First-principles data

(100) Al2 As1 B1 P2 surface (Imm2), 5.5 Å thin film by PBE+D3(BJ) (remark: doubtful: it includes the strain energy of another functional's geometry) -> surface energy 1.21 J/m²
Mn1 Te3 Zn2 (Cm), Te-site Bi (next to 2 Mn and 2 Zn), sublattice concentration 1/18 by MACE-MPA-0 (machine-learned potential) -> substitution energy 1.53 eV
(110) ThSi2-type BaGe2 surface, 8.3 Å thin film by PW91 -> density of states within about 0.2 eV of the Fermi level 0.425 states/eV per atom
Co2 Ir1 Pd1 Si8 (P2/m) by LDA -> density of states within about 0.4 eV of the Fermi level 0.269 states/eV per atom, energy of mixing from PdCo3Si8 and PdIr3Si8 in the Cmmm structure 12.76 meV/atom
Si8 Ta3 Ti1 (C222) by LAK -> density of states within about 0.4 eV of the Fermi level 0.274 states/eV per atom
Be1 Zr5 (R32) by PET-OMAD-S (machine-learned potential) -> volume 20.3 Å³ per atom
S4 Ta1 W1 (P-6m2), S-site Sb (next to 3 W), 6.25% Sb-doped by r2SCAN+D3(BJ) -> lattice constant a 3.263 Å, lattice constant c 12.43 Å, mean distance from the doped site to its 3 nearest neighbours 2.771 Å, change in volume per atom 2.217 %
NbSe2 (P63/mmc), sheet, 3 layers by PBE+D3(BJ) -> mean distance to the nearest neighbour 2.594 Å, height between the outermost atoms 16.03 Å, mean spacing of the layers 6.329 Å
Hf3Ge3N4O6 (Amm2) by HSE -> theoretical band gap 2.24 eV
C1 Ge1 Si2 (P3m1), neutral Si monovacancy (site 1 of 6), 36-atom cell, chemical potentials of the pure elements by GGA-PBEsol (remark: doubtful: it includes the strain energy of another functional's geometry) -> formation energy -1.29 eV
Co1 Fe1 (Imma) by MACE-MPA-0 (machine-learned potential) -> volume 11.6 Å³ per atom; vs measured: Co1 Fe1 (Pm-3m): volume = 11.66 Å³/atom (diffraction)
Ge4 S1 Se3, freestanding sheet by LDA -> theoretical widest gap near the Fermi level 0.905 eV, theoretical gap between filled and empty levels 0.905 eV
Mo1 Si6 W2 (C222) by GGA-PBEsol -> volume 13.3 Å³ per atom
vacancy-ordered double perovskite Cs2TeI6, Te-site Hf, sublattice concentration 1/4 by PET-MAD-S 1.6 (machine-learned potential) -> substitution energy -4.58 eV
Au3 Cu1 Ni2 Sn2 (Amm2) by r²SCAN -> density of states within about 0.4 eV of the Fermi level 0.462 states/eV per atom
(100) Bi1 In1 surface (P4/nmm), 14.9 Å thin film by GGA-PBE -> work function 4.03 eV
(11-20) Al1 As1 Ga1 Sb1 surface (P3m1), 8.5 Å thin film by HSEsol -> theoretical smallest direct gap 1.733 eV
In4 S1 Se2 Te1 (Cm), freestanding sheet, 1L by HSE06@PBE -> theoretical band gap 2.00 eV
CaCdF4 (Pmmn) by GGA-PBE -> formation energy -3.05 eV per atom
SnGeSSe (R3m) by GGA-PBEsol -> lattice constant a 3.982 Å, lattice constant c 19.93 Å
Si1 Sn7 (P-43m), neutral Sn-on-Si antisite, 32 atoms/cell by GGA-PBE -> mean outward shift of the defect site's first shell of neighbours 0.190 Å, largest shift of a host atom 0.190 Å
Ga5Al2Sb7 (Imm2), neutral Ga vacancy (site 2 of 3), 28-atom cell by HSE (remark: doubtful) -> net spin moment of the cell 0.251 μB, largest spin moment on one atom 0.045 μB
Si4 Ti1 V1 (F222) by GGA-PBE -> volume 13.4 Å³ per atom
(11-20) In1 Li1 S2 surface (R3m), 7.5 Å thin film by HSE06@PBE -> electron affinity 3.58 eV